Computed values

We ran DFT-LDA on RuPt (#123) (+0.8% equibiaxial strain in (001)) and found that its average volume per atom is 13.9 Å³/atom. When hexagonal InN (4.5 GPa) is calculated with PET-MAD-S 1.6 (machine-learned potential), the average volume per atom is 15.1 Å³/atom. In the lab, InN (P63mc) at ambient pressure shows a volume of 15.39 Å³/atom (diffraction). When MgAgAs-type ErNiSb is calculated with PET-OMat-S (machine-learned potential), the average volume per atom is 20.9 Å³/atom. In the lab, it shows a volume of 20.55 Å³/atom (diffraction). When cubic perovskite NiAgF3 is calculated with MACE-MPA-0 (machine-learned potential), the average volume per atom is 12.9 Å³/atom. We ran GGA-PBEsol on Eu2PtAu (#225) (+1.2% equibiaxial strain in (001)) and found that its average volume per atom is 23.1 Å³/atom. When Ga4PSb3 (P-43m) is calculated with GGA-PBEsol, the average volume per atom is 26.2 Å³/atom. When LaYAl2O6 (#155) (+0.8% equibiaxial strain in (0001)) is calculated with MACE-MPA-0 (machine-learned potential), the average volume per atom is 10.9 Å³/atom. We ran LAK on Ge3SiO8 (#12) (uniaxial strain ∥ [001]: +2%) and found that its average volume per atom is 9.1 Å³/atom. We ran GGA-PBEsol on InScNiO4 (#107) and found that its average volume per atom is 10.8 Å³/atom. We ran SevenNet-0 (machine-learned potential) on alpha-NaVO3 (#15) (+1% equibiaxial strain in (100)) and found that its average volume per atom is 15.2 Å³/atom. Measurements on unstrained NaVO3 (Cc) find a volume of 13.74 Å³/atom (diffraction). We ran GGA-PBE on WMoGeSi3 (#38) (uniaxial strain ∥ [001]: -1.5%) and found that its average volume per atom is 13.9 Å³/atom. We ran GGA-PBEsol on NaZnHCl2 (#47) (20 GPa) and found that its average volume per atom is 13.0 Å³/atom. When W2CoNi (Pmmm) (+2.25% biaxial strain in the (001) plane) is calculated with SevenNet-0 (machine-learned potential), the average volume per atom is 13.6 Å³/atom. We ran GGA-PBE on ZrTaC2 (#156) and found that its average volume per atom is 12.1 Å³/atom. We ran PET-OMat-S (machine-learned potential) on GeHf2O6 (C222) (+0.5% biaxial strain in the (100) plane) and found that its average volume per atom is 22.3 Å³/atom. We ran PET-OMat-S (machine-learned potential) on Y3InC (#221) (+2.4% equibiaxial strain in (110)) and found that its average volume per atom is 24.8 Å³/atom. We ran GGA-PBEsol on Li2FeCoO4 (#166) (remark: doubtful: the cells may be in different spin or electronic states, so their differences needn't come from the stated change) and found that its average volume per atom is 7.9 Å³/atom. We ran rigid-ion Morse (force field) on CaSrTi2O6 (#38) (-1% equibiaxial strain in (001)) (remark: doubtful) and found that its average volume per atom is 11.6 Å³/atom. We ran GGA-PBE on ScGa2BP4 (#6) (4 GPa) and found that its average volume per atom is 18.6 Å³/atom. When InCu3O2 (Cmme) is calculated with GGA-PBEsol, the average volume per atom is 14.9 Å³/atom. We ran r2SCAN meta-GGA on TaNb5C2N4 (#12) (-1.6% equibiaxial strain in (010)) and found that its average volume per atom is 10.7 Å³/atom. When BaSrTi2O6 (R3m) (-2% biaxial strain in the (0001) plane) is calculated with GGA-PBE, the average volume per atom is 12.5 Å³/atom. We ran GGA-PBE on hcp Ag and found that its average volume per atom is 17.9 Å³/atom. In experiments on it, the volume is 17.81 Å³/atom (diffraction). We ran r2SCAN meta-GGA on W5Mo2 (#69) and found that its average volume per atom is 15.8 Å³/atom. When BaSrZn2O2S2 (#38) is calculated with GGA-PBEsol, the average volume per atom is 18.0 Å³/atom. We ran SevenNet-0 (machine-learned potential) on WSiC2 (#156) (-2% equibiaxial strain in (0001)) and found that its average volume per atom is 11.3 Å³/atom. We ran GGA-PBEsol on VSiC2 (P3m1) and found that its average volume per atom is 10.8 Å³/atom. When ferroelectric LiNbO3 (6 GPa) is calculated with GGA-PBE, the average volume per atom is 10.4 Å³/atom. In experiments on LiNbO3 (R3c) at ambient pressure, the volume is 10.62 Å³/atom (300 K, diffraction). When GaAl4As4Sb (#160) (-0.8% equibiaxial strain in (0001)) is calculated with GFN1-xTB (tight binding), the average volume per atom is 22.6 Å³/atom. We ran PET-MAD-S 1.6 (machine-learned potential) on Au2CuSn3 (C2/m) and found that its average volume per atom is 21.5 Å³/atom. When VNbO4 (#51) is calculated with MACE-MPA-0 (machine-learned potential), the average volume per atom is 18.7 Å³/atom. We ran PET-OMAD-S (machine-learned potential) on Mo5As4 (#87) and found that its average volume per atom is 16.5 Å³/atom.